Computed values

According to DFT-PBEsol, Y3Sc3PtSi2 (space group P-62m) has an elastic constant C33 of 114.9 GPa, an elastic constant C44 of 62.73 GPa, a Poisson's ratio (Hill average) of 0.308, a longitudinal speed of sound in a polycrystal of 4.956 km/s, a transverse speed of sound in a polycrystal of 2.611 km/s and an elastic Debye temperature of 310.3 K.

At the optB88-vdW level, ordered SrSn₂Sb₁.₅As₀.₅ (space group Cm) shows an energy of formation of -0.49 eV/atom.

According to TPSS, FrAgHgS₂ (space group I4̄m2) has a mean electron mass of 0.13 m_e.

Measurements on K2AlF5 (P4/mmm) find a volume of 16.45 Å³/atom (diffraction). According to WC, potassium pentafluoroaluminate (K₂AlF₅) (space group P4/mmm) has a volume of 16.3 Å³/atom.